| formula | symmetry | system | functional | result | measured |
|---|---|---|---|---|---|
| molybdenum ditelluride (MoTe₂) | - | two-dimensional (2D) nanosheet, -3% biaxial strain in its plane | GGA-PBEsol | mean NN distance 2.699 Å; z_max − z_min of the atomic positions 4.171 Å; shortest Te–neighbor distance in the first coordination shell 2.669 Å; largest Te–ligand distance in the first coordination shell 2.764 Å | - |
| BaSi | Cmcm | +3% biaxial strain in the (001) plane | SevenNet-0 (machine-learned potential) | volume per atom 32.9 Å³ per atom | unstrained BaSi (Cmcm): volume 30.97 Å³/atom (diffraction) |